First-principles data

compound	symmetry	method	result	expt.
ThLi<sub>2</sub>TeO<sub>6</sub>	P4<sub>2</sub>/m	HSE06	calculated band gap 5.1 eV	-
Be<sub>11</sub>C<sub>4</sub>N<sub>2</sub>	R-3m	HSE06	calculated direct gap E<sub>g</sub>^dir 2.73 eV	-
TlCs<sub>2</sub>Cl<sub>3</sub>	P-3m1	r²SCAN+rVV10	volume 32 Å3/atom	-
MnTi<sub>4</sub>P<sub>6</sub>O<sub>24</sub>	R-3	r²SCAN+U	ρ<sub>calc</sub> 3.04 g/cm³; energy above the convex hull of competing phases -13 meV atom⁻¹	density 3.083 g/cm³ (single crystal, calculated from X-ray cell, X-ray diffraction)
Bi(OH)F2	P212121	r²SCAN+rVV10	calculated band gap 4.5 eV	-
ZnTe	-	r²SCAN+rVV10	magnetization M 0.0 Bohr magnetons per atom	-
rock-salt LaN	-	r²SCAN	formation energy -1.5 eV/atom	formation enthalpy -72 kcal/mol (298 K)
BeCN2	P63mc	r²SCAN+rVV10	formation energy -0.5 eV/atom	-
Cr<sub>2</sub>CsF<sub>5</sub>	P-62m	r²SCAN+U	formation energy -2.7 eV/atom	-
EuLiO<sub>2</sub>	Pnma	PBEsol	energy to promote an f electron to empty band states (Hubbard-I limit) 7.6 eV	-
Zr<sub>2</sub>SrBaO<sub>3</sub>N<sub>2</sub>	P4mm	r²SCAN	calculated band gap 1.7 eV	-
Ba2Sr5V2O11	I4/mmm	r²SCAN+U	formation energy -3.0 eV/atom	-
VTa<sub>2</sub>O<sub>6</sub>	P4<sub>2</sub>/mnm	r²SCAN+U	maximum atomic magnetic moment μ<sub>max</sub> 2.15 Bohr magnetons; magnetization 0.00 T	-
Cs4PTe	P-3m1	PBE	volume 51 Å3/atom	-
FeO	P4<sub>2</sub>/mmc	r²SCAN+U	ρ<sub>calc</sub> 4.90 g/cm³	FeO (wüstite, NaCl type, Fm-3m): density 5.7 g/cm³ (iron-deficient Fe1-xO)
ScGdGe	I4/mmm	PBE	magnetization M 2.6 Bohr magnetons per atom	saturation moment per atom 2.333 μB (approximate)